Measurements on WNa2O4 (Fd-3m) find a volume of 13.59 Å³/atom (298 K, diffraction). According to DFT-PBEsol, cubic WNa2O4 has a volume of 13.5 Å³ per atom.